With DFT-r2SCAN, we obtain for orthorhombic Al3GaPNAs2 (space group Amm2, #38) a highest zone-centre vibration of the computed cell of 602.1 cm⁻¹ and an energy of mixing from Al3GaN2As2 and Al3GaP2As2 in the Amm2 structure of 90.27 meV/atom. Calculations on Ba4N3F (space group Pm-3m) with DFT (LDA) yield a volume of 21 Å³ per atom. Calculations on orthorhombic intermetallic Hf5ZrAuSn (space group Pmm2, #25) with DFT-r2SCAN yield a density of 12.89 g/cm³, a mean distance to the nearest neighbour of 2.799 Å, a lattice constant a of 5.510 Å, a lattice constant b of 5.523 Å, a lattice constant c of 5.500 Å and a mean distance from Zr to its 14 nearest neighbours of 3.205 Å. With MGGAC, we obtain for monoclinic CdSnSiO5 (space group C2/c, #15) an electron effective mass of 0.35 electron masses. With PET-OMat-S+D3(BJ) (machine-learned potential), we obtain for orthorhombic SiC (space group Cmmm, #65) (biaxially strained by +1.6% in the (001) plane) a volume of 15 Å³ per atom. Experimentally, unstrained SiC (R3m) has a volume of 10.36 Å³/atom (diffraction). Calculations on tetragonal aluminum bismuth antimonide Al4BiSb3 (space group I4mm, #107) with HSE06+D3(BJ) yield a formation energy of 0.0 eV per atom. With DFT-PBEsol, we obtain for BaZnGe (space group P63/mmc) (+2.4% biaxial strain in the (0001) plane) a volume of 27 Å³ per atom. In experiments on unstrained BaZnGe (P63/mmc), the volume is 27.68 Å³/atom (diffraction). Calculations on Li2RuZnC6N6 (space group Fm-3m) with revPBE0 yield a calculated band gap of 4.6 eV. With BEEF-vdW, we obtain for CuAl2-type Ta2Ni (space group I4/mcm, #140) a calculated band gap of 0.0 eV. Experimentally, Ta2Ni (I4/mcm) has a band gap of 0 eV (C16, a metal, no gap). Calculations on orthorhombic Ge4SSe2Te (space group Cmmm, #65) with DFT-PBEsol yield a density of 5.777 g/cm³, a mean distance to the nearest neighbour of 2.745 Å, a lattice constant a of 7.892 Å, a lattice constant b of 11.19 Å, a lattice constant c of 3.960 Å and a mean distance from the Ge site to its 6 nearest neighbours of 2.798 Å. With DFT-PBEsol, we obtain for tetragonal calcium tungsten selenide CaWSe4 (space group I4_1/a, #88) (remark: without LO-TO splitting) a highest zone-center phonon of 309 cm⁻¹. With DFT-r2SCAN, we obtain for tetragonal Ac2SeSBr2 (space group P-4m2, #115) (biaxially strained by +1% in the (001) plane) (remark: without LO-TO splitting) a highest zone-center phonon of 208 cm⁻¹.